RbZn4As3 in P4/mmm; r2SCAN; lattice constant a 4.146 Å; lattice constant c 10.43 Å; density 5.297 g/cm³; mean distance to the nearest neighbour 2.655 Å; vs experiment: a = 4.171, c = 10.355 Å (200 K, diffraction)
PtPdGeSi in No. 6, +1% biaxial strain in the (010) plane; vdW-DF-cx; density of states within about 0.2 eV of the Fermi level 0.253 states/eV per atom
GeSc2Se2Te2 in I-4m2; PET-OMAD-S (machine-learned potential); volume 25.2 Å³ per atom
vanadium niobium oxide (VNbO4) in No. 65, +2% biaxial strain in the (010) plane; PBEsol; density of states within about 0.2 eV of the Fermi level 0.596 states/eV per atom; spin polarisation near the Fermi level 84.99 %; largest spin moment on one atom 1.259 μB; energy relative to the unstrained cell 14.09 meV/atom; mean in-plane stress, positive in tension 10.16 GPa